Simulation summary

Y3Zn2CdIn6 (C2/m) was studied in MACE-MPA-0 (machine-learned potential), where its Voigt–Reuss–Hill shear modulus equals 34.06 GPa, its VRH-averaged elastic modulus E equals 84.77 GPa, its maximum phonon frequency at Γ (simulation cell) equals 167.2 1/cm, its ΔE<sub>mix</sub> vs. P4/mmm YZnIn<sub>2</sub> and P4/mmm YCdIn<sub>2</sub> equals 2.365 meV/atom, its isotropic Poisson ratio (VRH) equals 0.244 and its aggregate compressional wave velocity V<sub>P</sub> equals 3.789 km/s.
Within PET-OMAD-S (machine-learned potential), NiRhSi<sub>4</sub> (No. 123) is found to have a Voigt–Reuss–Hill shear modulus of 54.29 GPa, a VRH-averaged elastic modulus E of 146.4 GPa, a maximum phonon frequency at Γ (simulation cell) of 420.9 1/cm, a ΔE<sub>mix</sub> vs. Fm-3m NiSi<sub>2</sub> and Fm-3m RhSi<sub>2</sub> of -30.16 meV/atom, an isotropic Poisson ratio (VRH) of 0.348 and an aggregate compressional wave velocity V<sub>P</sub> of 6.537 km/s.
TiVNi<sub>6</sub> (No. 65) was studied in SevenNet-0 (machine-learned potential), where its Voigt–Reuss–Hill shear modulus equals 66.06 GPa, its VRH-averaged elastic modulus E equals 179.3 GPa, its isotropic Poisson ratio (VRH) equals 0.357, its aggregate compressional wave velocity V<sub>P</sub> equals 6.032 km/s, its v<sub>t</sub> (polycrystal) equals 2.844 km/s and its Debye temperature derived from elastic moduli equals 422.6 K.
Within PET-OMAD-S (machine-learned potential), BaScAu<sub>2</sub>Ga<sub>2</sub> (No. 164) is found to have a Voigt–Reuss–Hill shear modulus of 30.33 GPa, a VRH-averaged elastic modulus E of 79.15 GPa, an elastic constant C<sub>11</sub> of 144.7 GPa, an elastic constant C<sub>12</sub> of 62.38 GPa, an elastic constant C<sub>13</sub> of 31.88 GPa and an elastic constant C<sub>33</sub> of 92.62 GPa.
Within PET-OMAD-S (machine-learned potential), bcc Nb is found to have a Voigt–Reuss–Hill shear modulus of 22.19 GPa, a VRH-averaged elastic modulus E of 63.40 GPa, an elastic constant C<sub>11</sub> of 196.3 GPa, an elastic constant C<sub>12</sub> of 123.0 GPa, an elastic constant C<sub>44</sub> of 15.66 GPa and an isotropic Poisson ratio (VRH) of 0.428. Experimentally, it has a shear modulus of 37.2 GPa (293 K), a Young's modulus of 110 GPa (bcc), a C11 of 246.5 GPa (bcc), a C12 of 133.19 GPa (bcc, single crystal), a C44 of 28.7 GPa (single crystal, 300 K) and a Poisson's ratio of 0.38 (bcc, 293 K).
ScInS2 (R-3m) was studied in PBEsol, where its Voigt–Reuss–Hill shear modulus equals 31.43 GPa, its VRH-averaged elastic modulus E equals 79.06 GPa, its elastic constant C<sub>11</sub> equals 99.73 GPa, its elastic constant C<sub>12</sub> equals 26.39 GPa and its elastic constant C<sub>13</sub> equals 31.76 GPa.
Within PBEsol, Na<sub>2</sub>LiVS<sub>2</sub>Se<sub>2</sub> (No. 3) is found to have a Voigt–Reuss–Hill shear modulus of 3.45 GPa, a VRH-averaged elastic modulus E of 9.20 GPa, a maximum phonon frequency at Γ (simulation cell) of 499.3 1/cm, a ΔE<sub>mix</sub> vs. Cmm2 Li<sub>3</sub>VS<sub>2</sub>Se<sub>2</sub> and Cmm2 Na<sub>3</sub>VS<sub>2</sub>Se<sub>2</sub> of -4.325 meV/atom and an aggregate compressional wave velocity V<sub>P</sub> of 2.697 km/s.
Within PBEsol, SrLa<sub>2</sub>SnO<sub>6</sub> (No. 146) is found to have a Voigt–Reuss–Hill shear modulus of 44.12 GPa, a VRH-averaged elastic modulus E of 116.0 GPa, an elastic constant C<sub>11</sub> of 209.2 GPa, an elastic constant C<sub>12</sub> of 114.1 GPa and an elastic constant C<sub>13</sub> of 69.95 GPa.
Y2VCu3 (R-3m) was studied in PET-OMat-S (machine-learned potential), where its Voigt–Reuss–Hill shear modulus equals 23.05 GPa, its VRH-averaged elastic modulus E equals 62.84 GPa, its elastic constant C<sub>11</sub> equals 107.6 GPa, its elastic constant C<sub>12</sub> equals 59.29 GPa, its elastic constant C<sub>13</sub> equals 58.57 GPa and its elastic constant C<sub>33</sub> equals 121.4 GPa.
Within PET-OMat-S (machine-learned potential), V<sub>4</sub>MnOs<sub>5</sub> (No. 38) is found to have a Voigt–Reuss–Hill shear modulus of 110.9 GPa, a VRH-averaged elastic modulus E of 287.0 GPa, a maximum phonon frequency at Γ (simulation cell) of 293.9 1/cm, a ΔE<sub>mix</sub> vs. I4/mmm V<sub>2</sub>Mn<sub>3</sub> and I4/mmm V<sub>2</sub>Os<sub>3</sub> of -34.60 meV/atom, an isotropic Poisson ratio (VRH) of 0.294 and an aggregate compressional wave velocity V<sub>P</sub> of 5.126 km/s.
RbCdP (P63/mmc) was studied in PET-OMAD-S (machine-learned potential), where its Voigt–Reuss–Hill shear modulus equals 20.17 GPa, its VRH-averaged elastic modulus E equals 49.61 GPa, its elastic constant C<sub>11</sub> equals 87.12 GPa, its elastic constant C<sub>12</sub> equals 31.75 GPa, its elastic constant C<sub>13</sub> equals 8.75 GPa and its elastic constant C<sub>33</sub> equals 36.81 GPa.
Within PET-MAD-S 1.6 (machine-learned potential), SrLaGa4 (I-4m2) is found to have a Voigt–Reuss–Hill shear modulus of 32.74 GPa, a VRH-averaged elastic modulus E of 81.39 GPa, an elastic constant C<sub>11</sub> of 85.16 GPa, an elastic constant C<sub>12</sub> of 42.23 GPa, an elastic constant C<sub>13</sub> of 25.88 GPa and an elastic constant C<sub>33</sub> of 117.5 GPa.
A-type La<sub>2</sub>O<sub>3</sub> was studied in PET-OMAD-S (machine-learned potential) (remark: doubtful: it relaxed to a cell whose proportions differ from the given one's by over 8%), where its Voigt–Reuss–Hill shear modulus equals 93.89 GPa, its VRH-averaged elastic modulus E equals 232.6 GPa, its elastic constant C<sub>11</sub> equals 346.2 GPa, its elastic constant C<sub>12</sub> equals 68.50 GPa, its elastic constant C<sub>13</sub> equals 92.03 GPa and its elastic constant C<sub>33</sub> equals 183.6 GPa.
Within SevenNet-0+D3(BJ) (machine-learned potential), CaZnOTe (P63mc) is found to have a Voigt–Reuss–Hill shear modulus of 21.68 GPa, a VRH-averaged elastic modulus E of 57.80 GPa, an elastic constant C<sub>11</sub> of 86.44 GPa, an elastic constant C<sub>12</sub> of 48.96 GPa, an elastic constant C<sub>13</sub> of 41.04 GPa and an elastic constant C<sub>33</sub> of 84.19 GPa.
ordered Sn<sub>0.25</sub>Ge<sub>0.125</sub>Si<sub>0.625</sub> (No. 156) was studied in HSE06, where its Voigt–Reuss–Hill shear modulus equals 51.33 GPa, its VRH-averaged elastic modulus E equals 125.5 GPa, its elastic constant C<sub>11</sub> equals 149.4 GPa, its elastic constant C<sub>12</sub> equals 40.96 GPa, its elastic constant C<sub>13</sub> equals 29.89 GPa and its elastic constant C<sub>33</sub> equals 179.1 GPa.
Within MACE-MPA-0 (machine-learned potential), Nb<sub>6</sub>C<sub>2</sub>ON<sub>3</sub> (No. 8) (remark: doubtful: it relaxed to a cell whose proportions differ from the given one's by over 8%) is found to have a Voigt–Reuss–Hill shear modulus of 72.06 GPa, a VRH-averaged elastic modulus E of 197.7 GPa, a maximum phonon frequency at Γ (simulation cell) of 571.4 1/cm, a ΔE<sub>mix</sub> vs. Amm2 Nb<sub>3</sub>CN<sub>2</sub> and Amm2 Nb<sub>3</sub>CO<sub>2</sub> of 43.97 meV/atom, an isotropic Poisson ratio (VRH) of 0.371 and an aggregate compressional wave velocity V<sub>P</sub> of 6.852 km/s.